Simulation summary

| Crystal | Symmetry | System | Theory | Remark | Result | experimental value |
|---|---|---|---|---|---|---|
| BaAl2ZrSe6 | I-42m | - | SevenNet-l3i5 (machine-learned potential) | - | formation energy -0.96 eV per atom | - |
| wurtzite gallium(III) antimonide | P6<sub>3</sub>mc | - | PBE | - | volume 30.5 Å³ per atom | - |
| Ru7Rh | Amm2 | - | r2SCAN | - | longest distance from Rh to its first shell of neighbours 2.718 Å | - |
| alpha-manganese monotelluride | - | [1-100] axis strained uniaxially by +1% | PBE | - | lattice constant a 4.115 Å; lattice constant c 6.384 Å; density 6.515 g/cm³; mean distance to the nearest neighbour 2.851 Å; shortest distance from Te to its first shell of neighbours 2.851 Å; longest distance from Te to its first shell of neighbours 2.866 Å | unstrained MnTe (hexagonal, P63/mmc): a = 4.15, c = 6.71 Å; unstrained MnTe (α, NiAs type, P63/mmc): density = 6.062 g/cm³ (298 K, X-ray unit cell volume) |
| barium zirconium lead oxide (Ba<sub>2</sub>ZrPbO<sub>6</sub>) | P4/mmm | - | PBE | - | formation energy -2.47 eV per atom | - |
| tungsten molybdenum sulfide (WMo<sub>3</sub>S<sub>8</sub>) | Pmm2 | (001) biaxial strain, ε = +1.6% | GFN1-xTB (tight binding) | doubtful: it relaxed to a cell whose proportions differ from the given one's by over 8% | volume 18.0 Å³ per atom | - |
| Al<sub>2</sub>CTe | R3m | - | PET-OMat-S (machine-learned potential) | - | formation energy 0.03 eV per atom | - |
| berndtite (stannic sulfide) | P-3m1 | [1-100] axis strained uniaxially by -1.2% | PBE+D3(BJ) | - | energy relative to the unstrained cell 1.172 meV/atom; uniaxial stress, positive in tension -1.394 GPa | - |
| IrCo4Si10 | I4/mmm | - | r2SCAN | doubtful: it includes the strain energy of another functional's geometry | formation energy -0.43 eV per atom | - |
| HfPd<sub>2</sub>Te<sub>4</sub>Se<sub>2</sub> | P3m1 | (0001) biaxial strain, ε = -1.6% | rSCAN | - | calculated band gap 0.00 eV | - |
| hafnium dioxide | P3<sub>1</sub>21 | - | SevenNet-l3i5 (machine-learned potential) | - | formation energy -3.28 eV per atom | HfO2 (phase not stated): formation enthalpy = -266 kcal/mol (298 K) |
| Al<sub>2</sub>PAs | Cc | - | PBEsol | - | formation energy -0.50 eV per atom | - |
| ScInGa2O6 | P-3m1 | - | LDA | - | calculated smallest direct gap 2.311 eV | - |
| CuIn intermetallic | R-3m | - | PBE+SOC | - | formation energy 0.22 eV per atom | - |
| Tl3AsSe3 | R3m | at 3 GPa | r2SCAN | - | melting point 770.0 K | Tl3AsSe3 (R3m) at ambient pressure: melting point = 584 K (thermal analysis and quenching in sealed silica tubes) |
| MnP-type nickel monogermanide | - | (001) biaxial strain, ε = -3.6% | PBEsol | - | density of states within about 0.2 eV of the Fermi level 0.360 states/eV per atom; energy relative to the unstrained cell 24.70 meV/atom; mean in-plane stress, positive in tension -8.764 GPa | - |
| CSi<sub>7</sub> | P3m1 | at 1.5 GPa | PET-OMat-S (machine-learned potential) | - | volume 17.5 Å³ per atom | - |
| TiFeGe | Ima2 | - | PBE | - | net magnetic moment 0.04 μB per atom | - |
| magnesium zinc oxide (Mg<sub>2</sub>ZnO<sub>3</sub>) | Immm | (010) biaxial strain, ε = -0.8% | PBE0@PBE | - | calculated band gap 5.58 eV | - |
| Ba<sub>2</sub>SrHfTi<sub>2</sub>O<sub>9</sub> | Cmmm | (001) biaxial strain, ε = -2% | r2SCAN | doubtful | energy relative to the unstrained cell 13.42 meV/atom | - |
| CoRu3Si8 | Pm-3m | - | LDA | doubtful: it includes the strain energy of another functional's geometry | formation energy -0.37 eV per atom | - |
| mercury zinc telluride (Hg<sub>2</sub>ZnTe<sub>3</sub>) | C2 | (001) biaxial strain, ε = +1% | PBE | - | lattice constant a 7.594 Å; lattice constant c 10.30 Å; density 7.288 g/cm³; mean distance to the nearest neighbour 2.713 Å; shortest distance from Zn to its first shell of neighbours 2.693 Å; longest distance from Zn to its first shell of neighbours 2.777 Å | - |
| scandium indium nitride (Sc<sub>2</sub>InN<sub>3</sub>) | P-3m1 | - | HSE06 | - | calculated smallest direct gap 2.219 eV | - |
| Na<sub>2</sub>NbNO<sub>6</sub> | R32 | at 2.5 GPa | PBEsol | - | lattice constant a 5.437 Å; lattice constant c 15.32 Å; density 3.161 g/cm³; mean distance to the nearest neighbour 1.664 Å; shortest distance from Na to its first shell of neighbours 2.221 Å; longest distance from Na to its first shell of neighbours 2.221 Å | - |